Simulation summary

Q: What does PBEsol give for a sheet of FeTe?
A: The magnetic moment per atom is 0.97 Bohr magnetons per atom.

Task: estimate the vdW-DF result for h-boron nitride ((0001) plane strained biaxially by +1.5%) (remark: doubtful).
Answer: hole conductivity effective mass (directional harmonic mean) 0.999 m_e

Q: What does PET-OMat-S (machine-learned potential) give for NiPt₂IrSi₄ [No. 6] ((100) plane strained biaxially by +1.5%)?
A: The volume per atom is 14.7 Å3/atom.

Task: estimate the r2SCAN+D3(BJ)-ATM result for SnHf₃Se₈ [No. 164] ((0001) plane strained biaxially by +1.6%).
Answer: near-Fermi-level density of states (DOS, window half-width ≈ 0.4 eV) 0.137 states/eV per atom, energy relative to the unstrained structure 5.136 meV/atom and mean in-plane stress σ_∥ (positive = tensile) 1.986 GPa

Q: What does HSE06@PBE give for SnGeO₄ [No. 14] ((001)-plane biaxial strain: +1.6%, cell clamped out of plane)?
A: The calculated direct band gap is 2.032 eV.

Task: estimate the PBE result for MnCoPdNi [Pmm2] (+2% biaxial strain in the (010) plane, other dimensions held).
Answer: magnetic moment per atom 1.64 Bohr magnetons per atom

Q: What does GFN1-xTB (tight binding) give for 19H-silicon carbide [No. 156] ((112̄0) plane strained biaxially by +0.75%) (remark: doubtful)?
A: The electron effective mass is 0.63 m_e.
Experiment gives unstrained SiC (α, P63mc) an electron mass of 0.6 m_e (averaged effective mass).

Q: What does LDA give for BaFCl [F-43m] (at 4 GPa)?
A: The C11 is 84.38 GPa, the C12 is 54.25 GPa and the C44 is -12.24 GPa.

Task: estimate the PBE result for Ge₃SSeTe [No. 8] (uniaxial [001] strain of +2.4%).
Answer: distance from S to its farthest first-shell neighbor 2.546 Å and average lateral strain -0.462 %

Q: What does PBE give for TiWHf₂O₈ [No. 65] (remark: doubtful: it includes the strain energy of another functional's geometry)?
A: The ΔH_f is -2.80 eV/atom.

Task: estimate the PBEsol result for RbLaZr2O6 [Amm2] (+2.4% biaxial strain in the (001) plane).
Answer: calculated direct band gap 3.489 eV

Task: estimate the PBE result for SbP₄TaO₁₀ [No. 7].
Answer: calculated bandgap energy 1.66 eV

Q: What does PBEsol+D3(BJ) give for Al₂GaIn₃P₆ [No. 156]?
A: The hole conductivity effective mass (directional harmonic mean) is 0.247 m_e.

Q: What does LDA give for BiSnSbSe₄ [No. 160] (remark: doubtful: the gap is so narrow that the bands may be crossed or inverted)?
A: The calculated bandgap energy is 0.09 eV.

Task: estimate the PBE+D3(BJ) result for NbTa₃S₈ [No. 25] ((010) plane strained biaxially by +0.5%).
Answer: volume per atom 18.5 Å3/atom

Q: What does rev-vdW-DF2 give for InB₂N₃ [No. 194]?
A: The volume per atom is 13.1 Å3/atom.

Q: What does PBEsol+SOC give for an ultrathin sheet of MgSiTe₃?
A: The near-Fermi-level density of states (DOS, window half-width ≈ 0.2 eV) is 0.425 states/eV per atom.

Q: What does PBEsol give for Nb₂Hf₃C₅ [No. 166] (pressure: 2.5 GPa)?
A: The volume per atom is 11.6 Å3/atom.

Task: estimate the PBE result for high quartz (silica).
Answer: electron effective mass 0.52 m_e
When SiO2 (amorphous) is measured, the electron mass is 0.5 m_e (film, tunnelling effective mass, thermally grown thin oxide, Fowler-Nordheim tunnelling).

Q: What does PET-OMat-S (machine-learned potential) give for NbZrHf₂O₈ [No. 25] ((001) plane strained biaxially by +1.6%)?
A: The volume per atom is 11.5 Å3/atom.

Task: estimate the r2SCAN result for SrZn2N2 [P2/m] (+1.6% uniaxial strain along [100]).
Answer: volume per atom 15.0 Å3/atom

Task: estimate the r2SCAN result for TaWC2 [P-3m1].
Answer: lowest q = 0 optical phonon frequency ν_opt (minus sign if imaginary) 129.8 1/cm

Task: estimate the rev-vdW-DF2 result for Ge₂SSe [No. 26].
Answer: ΔH_f -0.31 eV/atom

Task: estimate the PBEsol result for an ultrathin sheet of phosphorus (P) (uniaxial ε = +1.6% along the shortest lattice translation).
Answer: lowest q = 0 optical phonon frequency ν_opt (minus sign if imaginary) 103.8 1/cm

Q: What does PBEsol give for Ta₂GeSn [No. 156] (remark: doubtful: the cell is unstable against strain in DFT)?
A: The C11 is 80.47 GPa, the C12 is 105.2 GPa, the C13 is 86.92 GPa, the C33 is 292.6 GPa and the C44 is 19.41 GPa.

Task: estimate the rVV10 result for SnMgS₂ [No. 129].
Answer: volume per atom 26.5 Å3/atom

Task: estimate the HSE06@PBE result for ZnHgS₂ [No. 160].
Answer: calculated direct band gap 1.410 eV

Task: estimate the PBE result for Sn3Ge3N8 [R-3m].
Answer: volume per atom 11.9 Å3/atom

Q: What does PBE give for CdMg₃ [No. 194]?
A: The cell length a is 6.312 Å, the c is 5.066 Å, the theoretical density is 3.521 g cm⁻³ and the average distance from each atom to its closest neighbor is 3.112 Å.
In the lab, it shows a = 6.26, c = 5.07 Å (D0_19, phase below 160 °C).

Q: What does LDA give for GaAlN₂ [No. 8]?
A: The volume per atom is 10.7 Å3/atom.

Task: estimate the MACE-MPA-0 (machine-learned potential) result for VTaCN [No. 25] (uniaxial [100] strain of +1.5%).
Answer: volume per atom 10.2 Å3/atom

Task: estimate the PBE+D3 result for cadmium antimonide (CdSb) [No. 61].
Answer: volume per atom 29.4 Å3/atom
Measurements on it find a volume of 28.46 Å³/atom (diffraction).